Computed values

ferroelectric orthorhombic ZrO$_{2}$, (001) plane strained biaxially by +1% | rigid-ion Morse (force field) | E$_{strain}$: 4.340 meV per atom | average in-plane stress (σ$_{xx}$ + σ$_{yy}$)/2 (tensile > 0): 6.015 GPa
Fe$_{2}$CTe (Pmc2$_{1}$) | DFT (PBE) | magnetization M: 0.27 Bohr magnetons per atom
GaBi (Pm$\bar{3}$m) | MACE-MPA-0 (machine-learned potential) | volume: 25.6 A^3/atom
ZrGeSi$_{2}$O$_{8}$ (P3), external pressure of 8 GPa | MACE-MPA-0 (machine-learned potential) | volume: 15.9 A^3/atom
Mg$_{4}$GeSiO$_{8}$ (C2/m), at the lattice parameters of Mg$_{4}$SnSiO$_{8}$ | DFT (r2SCAN) | effective mass of electrons: 0.35 m_0
Sn$_{4}$O$_{7}$Te (Pmm2) | DFT (PBEsol) | electronic DOS in a window of about ±0.4 eV centered on the Fermi energy: 0.141 states/eV per atom
Fe$_{5}$Co$_{3}$B$_{4}$ (Cm) | DFT-LDA | electron spin polarization in an energy window around E$_{F}$: -16.38 % | maximum site-projected spin moment: 1.646 Bohr magnetons
Pb$_{3}$C$_{2}$Ge (P3m1) | SCAN (remark: doubtful: it includes the strain energy of another functional's geometry) | ΔE$_{f}$: 1.18 eV atom⁻¹
CdSiO$_{3}$ (Cm) | SevenNet-0 (machine-learned potential) | ΔE$_{f}$: -1.82 eV atom⁻¹; vs lab value: CdSiO3 (monoclinic, P21/c): formation enthalpy -1189 kJ/mol (298 K)
Au$_{3}$AgIn (P3m1), (0001) plane strained biaxially by -1% | DFT-LDA | perpendicular strain ε$_{⊥}$ along the (0001) normal: 1.026 %
SnMoS$_{4}$, 2D sheet | DFT (PBEsol) | work function φ: 5.95 eV
L12 TiZn$_{3}$ (Pm$\bar{3}$m) | DFT (PBEsol) | electronic DOS in a window of about ±0.2 eV centered on the Fermi energy: 0.773 states/eV per atom | ⟨v$_{F}$⟩: 3.593 10⁵ m/s
Al3PAsSb (P3m1) | revPBE | calculated lowest direct bandgap: 0.584 eV
TiSn$_{3}$S$_{8}$, 2D sheet | WC | ionization energy: 6.47 eV
rocksalt HfC (Fm$\bar{3}$m), (001) plane strained biaxially by -1% | RPBE | volume: 12.6 A^3/atom
PdNiAg2 (Pmmm), +1.6% biaxial strain in the (010) plane | DFT (r2SCAN) | calculated electronic band gap: 0.00 eV
TaNb$_{3}$S$_{8}$ (Cmmm) | DFT (PBEsol) | electronic DOS in a window of about ±0.4 eV centered on the Fermi energy: 0.525 states/eV per atom
AgCu$_{2}$Sn (Pmn2$_{1}$), (001) plane strained biaxially by -0.5% | DFT (PBEsol) | electronic DOS in a window of about ±0.2 eV centered on the Fermi energy: 0.285 states/eV per atom | average in-plane stress (σ$_{xx}$ + σ$_{yy}$)/2 (tensile > 0): -0.771 GPa
Sr$_{2}$CuO$_{4}$ (I4/mmm), uniaxial strain ∥ [001]: -3% | DFT-LDA (remark: doubtful) | electronic DOS in a window of about ±0.2 eV centered on the Fermi energy: 0.429 states/eV per atom
CuSn$_{3}$O$_{4}$ (P4mm) | MS2 | calculated electronic band gap: 0.00 eV
Na$_{2}$ZnSiO$_{4}$ (Pc) | revPBE (remark: doubtful) | harmonic mean of the directional hole effective masses: 4.978 m_0
rutile-type CaBr2 (P42/mnm), at 2 GPa | MACE-MPA-0 (machine-learned potential) | volume: 32.3 A^3/atom; vs lab value: CaBr2 (Pnnm) at ambient pressure: volume 32.74 Å³/atom (diffraction)
zinc-blende CdTe (F-43m), -0.5% uniaxial strain along [111] | MACE-MPA-0+D3(BJ) (machine-learned potential) | volume: 35.0 A^3/atom; vs lab value: unstrained CdTe (F-43m): volume 34.01 Å³/atom (diffraction)
CeO (R3m) | DFT (PBEsol) (remark: not the ground state) | maximum site-projected spin moment: 0.864 Bohr magnetons